| formula | symmetry | system | functional | remark | calculated widest gap near the Fermi level [eV] | calculated gap between filled and empty levels [eV] | experiment |
|---|---|---|---|---|---|---|---|
| GeSi2N4 | R3m | - | mBJ | - | 3.934 | 3.934 | - |
| rhombohedral Ca3SiO5 | - | - | hybrid DFT (HSE06) | - | 4.821 | 4.821 | - |
| ordered HfS0.5Se1.5 | P-3m1 | - | PBE+D3(BJ) | - | 0.340 | 0.340 | HfS0.5Se1.5 (alloy, P-3m1): band gap = 1.35 eV (300 K, optical absorption edge) |
| Rb4AgFeF8 | C2/m | neutral antisite Ag on the Rb sublattice (site 2 of 2), 28-atom cell | DFT (r2SCAN) | not the ground state; doubtful: the moment doesn't fit the electron count, so bands are partly filled on this k-mesh | 0.229 | 0.032 | - |
| BN | - | Ge substituting for N in a sheet, 1 in 16 | DFT (r2SCAN) | - | 2.694 | 1.021 | - |
| rutile GeO2 | P42/mnm | - | HSE06@PBE | - | 2.969 | 2.969 | optical gap = 5.35 eV (rutile, direct-allowed transition) |
| ZnSb2O4 | P4_2/mbc | B incorporated on the Zn sublattice, 1 in 4 | DFT (PBE) | - | 2.067 | 0.000 | - |
| Sc2O3 | R-3c | Pb incorporated on the Sc sublattice, 3.57% Pb | DFT (r2SCAN) | - | 2.258 | 0.567 | undoped Sc2O3 (Ia-3): band gap = 6.3 eV |